Simulation summary

Crystal & Symmetry & System & Theory & Remark & Result & expt. \\
\hline
Fe₃Pd₅ & Pmm2 & - & PW91 & - & density of states within about 0.2 eV of the Fermi energy 0.804 states/eV per atom; spin polarization P close to the Fermi level -63.76 %; max. atomic spin moment m_s 3.063 μB & - \\
PtS₄Sn & P2/m & - & PBE+D3(BJ) & - & mass density 6.123 g/cm3; average nearest-neighbour interatomic distance 2.430 Å; cell length a 5.282 Å; unit-cell edge length b 3.630 Å; c-axis lattice parameter 6.252 Å; angle β between the conventional lattice vectors a and c 90.75 ° & - \\
TiMoP & Pmn21 & +2.4% biaxial strain in the (001) plane & PBEsol & - & atomic volume 14.4 Å3/atom & - \\
ordered Ba₀.₅Sr₀.₅RuO₃ & Imm2 & -2.4% biaxial strain in the (001) plane & PBE & - & atomic volume 12.6 Å3/atom & - \\
HfSe₄Ta & - & two-dimensional crystal, +1% uniaxial strain in its plane, at right angles to a shortest lattice vector & PBE & - & cell length a 3.611 Å; unit-cell edge length b 6.354 Å; average nearest-neighbour interatomic distance 2.633 Å; vertical height h between the lowest and highest atoms 3.243 Å; shortest Ta–neighbor distance in the first coordination shell 2.625 Å; d_max from Ta to its first coordination shell 2.628 Å & - \\
HfO2 & C2/m & +1.6% biaxial strain in the (100) plane & PET-OMAD-S (machine-learned potential) & - & atomic volume 14.5 Å3/atom & unstrained HfO2 (P21/c): volume 11.53 Å³/atom (diffraction) \\
sinoite (N₂OSi₂) & - & +2% biaxial strain in the (100) plane, other dimensions held & PBEsol & - & average nearest-neighbour interatomic distance 1.680 Å; shortest Si–neighbor distance in the first coordination shell 1.637 Å; d_max from Si to its first coordination shell 1.752 Å & - \\
CuInSe₄Zn₂ & I4̄2m & at 2 GPa & PET-MAD-S 1.6+D3(BJ) (machine-learned potential) & without LO-TO splitting & highest-frequency Γ mode without LO–TO splitting 233 cm-1 & - \\
ordered In₀.₈Al₀.₂Sb & Imm2 & - & PBEsol & - & cell length a 4.572 Å; unit-cell edge length b 22.80 Å; c-axis lattice parameter 6.431 Å; mass density 5.426 g/cm3; average nearest-neighbour interatomic distance 2.761 Å; shortest In–neighbor distance in the first coordination shell 2.812 Å & - \\
AlBi₂O₆Tl & P4/mmm & - & CHGNet 0.3.0 (machine-learned potential) & - & atomic volume 13.5 Å3/atom & - \\
HfS₄Sn & P3̄m1 & -1% uniaxial strain along [11-20] & HSE06@PBE & - & calculated E_g^dir 2.474 eV & - \\
HfO₈SiZr₂ & Cmmm & - & PBE & - & mass density 6.147 g/cm3; average nearest-neighbour interatomic distance 1.937 Å; cell length a 6.682 Å; unit-cell edge length b 6.686 Å; c-axis lattice parameter 6.252 Å; mean bond length between the Hf site and its 6 nearest neighbours 2.101 Å & - \\
α-Ga₂O₃ & - & - & PBE & - & cell length a 5.066 Å; c-axis lattice parameter 13.64 Å; mass density 6.160 g/cm3; average nearest-neighbour interatomic distance 1.955 Å; shortest O–neighbor distance in the first coordination shell 1.955 Å; d_max from O to its first coordination shell 2.108 Å & a = 4.979, c = 13.429 Å (α (corundum type), 297 K, X-ray diffraction), density 6480 kg/m³ (α) \\
CuNiTiZn & P4mm & - & PBE & - & density of states within about 0.2 eV of the Fermi energy 0.744 states/eV per atom; mean carrier speed at the Fermi energy 3.045 10⁵ m/s & - \\
L12 MnNi3 & Pm-3m & +1% biaxial strain in the (111) plane, other dimensions held & r2SCAN & - & total magnetic moment per atom 1.38 Bohr magnetons per atom & unstrained Ni0.75Mn0.25 (Pm-3m): saturation moment per atom 1.02 μB (atomically ordered) \\
Bi₇Sb & R3m & +2% uniaxial strain along [0001] & MACE-MPA-0 (machine-learned potential) & - & atomic volume 36.7 Å3/atom & - \\
Al₅Co₂ & P6₃/mmc & - & PBE & - & calculated VBM–CBM gap 0.00 eV & - \\
wurtzite TeZn & P6₃mc & - & CHGNet 0.3.0 (machine-learned potential) & - & C44 1.13 GPa; Poisson's ratio ν_H in the Hill approximation 0.470; longitudinal acoustic velocity (polycrystalline average) 3.369 km s⁻¹; transverse wave speed c_T in a polycrystalline solid 0.796 km s⁻¹; elastic Debye temperature θ_D 87.49 K & TeZn (F-43m): Poisson's ratio 0.31, longitudinal speed of sound 3.8 km/s (298 K), Debye temperature 220 K \\
wurtzite SZn & - & - & GW (G₀W₀@PBEsol) & - & calculated VBM–CBM gap 3.40 eV & band gap 3.91 eV (2H, 2 K, gap at Gamma) \\
ordered HgSe₀.₅Te₀.₅ & P3m1 & - & MACE-MPA-0 (machine-learned potential) & - & lowest optical-branch frequency at the BZ center (negative for an imaginary mode) 25.01 cm-1 & - \\
AlGa₃N₆Sc₂ & Cm & - & PBE & - & cell length a 9.447 Å; unit-cell edge length b 4.345 Å; c-axis lattice parameter 6.346 Å; mass density 5.299 g/cm3; average nearest-neighbour interatomic distance 2.008 Å; angle β between the conventional lattice vectors a and c 99.42 ° & - \\
Ca₂Cl₅GeHf₂ & Immm & - & PBE & doubtful: it relaxed to a cell whose proportions differ from the given one's by over 8% & enthalpy of formation -1.51 eV per atom & - \\
Os6Al2C & P4/mmm & - & MACE-MPA-0 (machine-learned potential) & - & C44 84.56 GPa; Poisson's ratio ν_H in the Hill approximation 0.387; longitudinal acoustic velocity (polycrystalline average) 4.803 km s⁻¹; transverse wave speed c_T in a polycrystalline solid 2.064 km s⁻¹; elastic Debye temperature θ_D 290.7 K & - \\
rock-salt SrTe & Fm3̄m & +2% uniaxial strain along [111], other dimensions held & PBEsol & - & energy relative to the unstrained structure 1.878 meV per atom; uniaxial tensile stress (negative in compression) 1.093 GPa & - \\
CdK₂O₆Se₂ & R3̄m & - & PBE+D3(BJ) & doubtful: it includes the strain energy of another functional's geometry & enthalpy of formation -1.30 eV per atom & - \\
AlZr2NbO8 & I-4 & -3% uniaxial strain along [001] & CHGNet 0.3.0 (machine-learned potential) & - & energy relative to the unstrained structure 6.868 meV per atom; uniaxial tensile stress (negative in compression) -6.502 GPa & - \\
Ge₂N₄Si & Cc & +3% biaxial strain in the (100) plane, other dimensions held & LDA & - & average electron effective mass 0.27 m₀ & - \\
Co₄LuY & F4̄3m & -1% uniaxial strain along [110] & PBE & - & density of states within about 0.2 eV of the Fermi energy 1.105 states/eV per atom; spin polarization P close to the Fermi level -66.00 %; max. atomic spin moment m_s 1.136 μB; energy relative to the unstrained structure 0.445 meV per atom; uniaxial tensile stress (negative in compression) -0.902 GPa & - \\
S₂Zr & - & two-dimensional crystal, +1.5% biaxial strain in its plane & PBEsol & without LO-TO splitting & highest-frequency Γ mode without LO–TO splitting 331 cm-1 & - \\
CdS₇V₂Zn & C2 & - & PBEsol & - & atomic volume 22.5 Å3/atom & - \\
wurtzite SeZn & - & +0.5% uniaxial strain along [0001] & PBEsol & doubtful & static dielectric constant κ 10.1 & unstrained SeZn (F-43m): static permittivity 9.1 (unclamped) \\
CdPbSe₂ & P4mm & at 4 GPa & rev-vdW-DF2 & - & atomic volume 24.4 Å3/atom & - \\